First-principles data

1. Al2PAs (R3m), biaxially strained by +2.25% in the (0001) plane: PET-OMat-S+D3(BJ) (machine-learned potential) volume 22 Å³/atom
2. CoPdNi4 (Cmmm), biaxially strained by +1.5% in the (001) plane: DFT-PBEsol volume 11 Å³/atom
3. RbBaP (F-43m): DFT-PBEsol volume 38 Å³/atom
4. ZnO (P3m1), +1.2% biaxial strain in the (0001) plane: PET-OMat-S (machine-learned potential) volume 13 Å³/atom [experimental value: unstrained ZnO (P63mc): volume 11.90 Å³/atom (293 K, diffraction)]